hexagonal Ta2CB (P-6m2) was studied in AM05, where its density of states within about 0.2 eV of the Fermi energy equals 0.263 states/eV per atom and its average band velocity magnitude at EF equals 5.909 10⁵ m/s.
Within LDA, tetragonal NiPdLaP2 (I-4m2) is found to have a density of states within about 0.2 eV of the Fermi energy of 0.343 states/eV per atom.
Within LDA, cubic AlCo2Mn (Fm-3m) is found to have a density of states within about 0.2 eV of the Fermi energy of 0.515 states/eV per atom, an average band velocity magnitude at EF of 1.645 10⁵ m/s, a spin polarisation near the Fermi level of 76.72 % and a largest on-site spin moment of 2.789 μB.
Within optB88-vdW, Ga2PSb (P3m1) (+1% uniaxial strain along [1-100]) is found to have a density of states within about 0.2 eV of the Fermi energy of 0.042 states/eV per atom.
hexagonal Ir6WNb (P-6m2) was studied in HISS+SOC, where its density of states within about 0.2 eV of the Fermi energy equals 0.318 states/eV per atom.
Within AM05, Ti2SiSb3 (P-4m2) is found to have a density of states within about 0.2 eV of the Fermi energy of 0.389 states/eV per atom.
Pd2AgAs (Fm-3m) was studied in PBEsol, where its density of states within about 0.2 eV of the Fermi energy equals 0.420 states/eV per atom, its average band velocity magnitude at EF equals 6.497 10⁵ m/s, its ħω_p (directional average) equals 5.722 eV and its directionally averaged resistivity–mean free path product equals 10.42 10⁻¹⁶ Ω m².
Within SCAN, trigonal Ge3Si2C (P3m1) (+1% biaxial strain in the (10-10) plane, other dimensions held) is found to have a density of states within about 0.2 eV of the Fermi energy of 0.068 states/eV per atom.
Within HSE06, rhombohedral NbTi3C4 (R-3m) is found to have a density of states within about 0.2 eV of the Fermi energy of 0.192 states/eV per atom, an isotropic shear modulus μ (Hill approximation) of 216.5 GPa, a Hill-averaged Young's modulus of 520.0 GPa, an elastic constant C11 of 585.0 GPa, an elastic constant C12 of 142.7 GPa and an elastic constant C13 of 147.6 GPa. In experiments on Ti0.75Nb0.25C (alloy, Fm-3m), the Young's modulus is 497 GPa (nanoindentation).
Within AM05, hexagonal SnInCu (P63mc) (on the lattice of AuInSn) is found to have a density of states within about 0.2 eV of the Fermi energy of 0.484 states/eV per atom.
Within optB86b-vdW, tetragonal InMoHf2 (P4/mmm) (at 2 GPa) is found to have a density of states within about 0.2 eV of the Fermi energy of 0.560 states/eV per atom and an average band velocity magnitude at EF of 4.260 10⁵ m/s.
Within LDA, Cr2CuRuNi2Ga2 (C222) (remark: not the ground state) is found to have a density of states within about 0.2 eV of the Fermi energy of 0.894 states/eV per atom, a spin polarisation near the Fermi level of 30.22 % and a largest on-site spin moment of 1.719 μB.